DFT results

Formula  Symmetry  System  experiment  Method  Remark  Highest zone-center phonon [cm⁻¹]
BaGeO2S  P4/mmm, no. 123  -  -  MACE-MPA-0 (machine-learned potential)  without LO-TO splitting  308
K2AgSb  Cmcm  -  -  DFT (PBE)  without LO-TO splitting  184
CoNiSi4  P4/mmm, no. 123  -4.5% equibiaxial strain in (001)  -  GFN1-xTB (tight binding)  without LO-TO splitting  375
CoFe  Pm-3m, no. 221  uniaxial strain ε = +2% along [111]  -  DFT (PBEsol)  without LO-TO splitting  251
SrIn2As2  P63/mmc  -3.6% uniaxial strain along [11-20]  -  DFT-LDA  without LO-TO splitting  222
B1 InN  -  -  InN (F-43m): highest zone-centre phonon 457 cm⁻¹ (film, Raman scattering)  DFT (PBE)  without LO-TO splitting  244
ordered AlP0.5As0.5  R3m, no. 160  -  -  DFT-LDA  without LO-TO splitting  427
CdHgZnS3  P3m1, no. 156  -  -  PET-OMat-S (machine-learned potential)  without LO-TO splitting  305
rock-salt HfN  Fm-3m, no. 225  -1.5% biaxial strain parallel to (001), zero out-of-plane strain  -  PET-OMat-S (machine-learned potential)  without LO-TO splitting  517
hcp Cd  P63/mmc  -  -  DFT (r2SCAN)  without LO-TO splitting  87
hexagonal diamond Si  P63/mmc, no. 194  -  highest zone-centre phonon 516 cm⁻¹ (4-layer polytype, powder, Raman at room temperature)  PET-OMAD-S (machine-learned potential)  without LO-TO splitting  500
In4NPAs2  R3m  -  -  PET-OMat-S (machine-learned potential)  without LO-TO splitting  467
ZrPtSn  F-43m, no. 216  -  -  DFT (r2SCAN)  without LO-TO splitting  191
cubic LaAlO3  Pm-3m, no. 221  +1% equibiaxial strain in (001)  -  DFT (PBE)  without LO-TO splitting  667
HfTiZr2O8  I-42m, no. 121  -  -  DFT (r2SCAN)  without LO-TO splitting  751
vacancy-ordered double perovskite Rb2SnCl6  Fm-3m  +3% uniaxial strain along [110]  Rb2SnCl6 (Fm-3m): highest zone-centre phonon 318 cm⁻¹ (at room temperature, by Raman spectroscopy, on small crystals)  DFT (PBEsol)  without LO-TO splitting  303